Simulation summary

β-SnTe, (001) facet, 9.4 Å thin film | HSEsol | theoretical smallest direct gap: 0.506 eV; vs measured: bulk SnTe (Fm-3m): band gap 0.2 eV